Simulation summary

Q: What does DFT (r2SCAN) give for Ta2Mn3Ge in P63/mmc?
A: The modulus of rigidity is 119 GPa and the Young's modulus E is 292 GPa.

Q: What does DFT (r2SCAN) give for BiMgCdInO6 in R3?
A: The modulus of rigidity is 64 GPa and the Young's modulus E is 168 GPa.

Q: What does DFT (r2SCAN) give for Hf4Ta2GaC5 in P63/mmc?
A: The modulus of rigidity is 171 GPa and the Young's modulus E is 410 GPa.

Q: What does DFT (r2SCAN) give for ZrReSi in P4122?
A: The modulus of rigidity is 92 GPa and the Young's modulus E is 241 GPa.

Task: estimate the r2SCAN+rVV10 result for Tl2Ga4O9 in P63/mcm.
Answer: modulus of rigidity 74 GPa and Young's modulus E 197 GPa

Task: estimate the DFT (r2SCAN) result for RbBeNbO4 in P31c.
Answer: modulus of rigidity 31 GPa and Young's modulus E 74 GPa

Q: What does DFT (r2SCAN) give for CsY3ThCoNi2C9 in Pmn21?
A: The modulus of rigidity is 43 GPa and the Young's modulus E is 111 GPa.

Task: estimate the DFT (r2SCAN) result for Hf4Ta2AlC5 in P63/mmc.
Answer: modulus of rigidity 172 GPa and Young's modulus E 409 GPa

Task: estimate the DFT (PBEsol) result for Y3BiTa2O12 in P2/c.
Answer: modulus of rigidity 65 GPa and Young's modulus E 171 GPa

Task: estimate the DFT (r2SCAN) result for Hf9CdSn2 in P4/mmm.
Answer: modulus of rigidity 58 GPa and Young's modulus E 147 GPa

Task: estimate the DFT (r2SCAN) result for TiTaC2 in R-3m.
Answer: modulus of rigidity 223 GPa and Young's modulus E 536 GPa

Q: What does DFT (r2SCAN) give for Ti2AlN in P63/mmc?
A: The modulus of rigidity is 130 GPa and the Young's modulus E is 311 GPa.
When it is measured, the shear modulus is 112 GPa (ultrasonic pulse echo) and the Young's modulus is 285 GPa (polycrystal, resonant ultrasound spectroscopy).

Task: estimate the DFT (r2SCAN) result for orthorhombic LaGaO3.
Answer: modulus of rigidity 89 GPa and Young's modulus E 229 GPa

Q: What does DFT (PBEsol) give for Ti6IrGa in Pm-3?
A: The modulus of rigidity is 29 GPa and the Young's modulus E is 81 GPa.

Task: estimate the DFT (r2SCAN) result for TaMoC in Pnma.
Answer: modulus of rigidity 162 GPa and Young's modulus E 408 GPa

Q: What does DFT (r2SCAN) give for Tc4N in P2/m?
A: The modulus of rigidity is 123 GPa and the Young's modulus E is 328 GPa.

Q: What does DFT (r2SCAN) give for NiCuAl3 in P3m1?
A: The modulus of rigidity is 95 GPa and the Young's modulus E is 229 GPa.

Q: What does DFT (PBEsol) give for TaCo2Be in P4/mmm?
A: The modulus of rigidity is 60 GPa and the Young's modulus E is 165 GPa.

Task: estimate the DFT (r2SCAN) result for Ba3TiO5 in I4/mcm.
Answer: modulus of rigidity 38 GPa and Young's modulus E 98 GPa

Task: estimate the DFT (r2SCAN) result for Hf3P in I-4.
Answer: modulus of rigidity 84 GPa and Young's modulus E 210 GPa

Task: estimate the DFT (r2SCAN) result for PbSn3O8 in P2/m.
Answer: modulus of rigidity 84 GPa and Young's modulus E 219 GPa

Task: estimate the DFT (r2SCAN) result for Ga4Ti5O16 in C2/m.
Answer: modulus of rigidity 90 GPa and Young's modulus E 232 GPa

Q: What does DFT (r2SCAN) give for Gd4Cu2O in I4/mmm?
A: The modulus of rigidity is 26 GPa and the Young's modulus E is 71 GPa.

Task: estimate the DFT (r2SCAN) result for L21 Ni2TaAl.
Answer: modulus of rigidity 67 GPa and Young's modulus E 181 GPa

Task: estimate the DFT (r2SCAN) result for HoMgPt in P-62m.
Answer: modulus of rigidity 27 GPa and Young's modulus E 74 GPa

Task: estimate the DFT (r2SCAN) result for corundum-type Ti2O3 in R-3c.
Answer: modulus of rigidity 96 GPa and Young's modulus E 254 GPa
In experiments on it, the shear modulus is 94.51 GPa (α-Al2O3 type, 296 K, Hill average of single-crystal constants, ultrasonic pulse).

Task: estimate the DFT (r2SCAN) result for alpha-Al2O3.
Answer: modulus of rigidity 165 GPa and Young's modulus E 407 GPa
In experiments on it, the shear modulus is 160 GPa (density 4000 kg/m3, read from graph) and the Young's modulus is 380 GPa (α).

Task: estimate the DFT (r2SCAN) result for Ta3C in C2/m.
Answer: modulus of rigidity 94 GPa and Young's modulus E 249 GPa

Q: What does DFT (r2SCAN) give for Hf2ReZn in Fm-3m?
A: The modulus of rigidity is 69 GPa and the Young's modulus E is 183 GPa.

Q: What does DFT (r2SCAN) give for HfWB3 in Cmcm?
A: The modulus of rigidity is 235 GPa and the Young's modulus E is 559 GPa.

Task: estimate the DFT (r2SCAN) result for rock-salt InAs.
Answer: modulus of rigidity 33 GPa and Young's modulus E 86 GPa
Experimentally, InAs (F-43m) has a shear modulus of 28 GPa and a Young's modulus of 76 GPa (polycrystal).

Q: What does DFT-LDA give for PaNi2OsBe2 in Cmmm?
A: The modulus of rigidity is 92 GPa and the Young's modulus E is 241 GPa.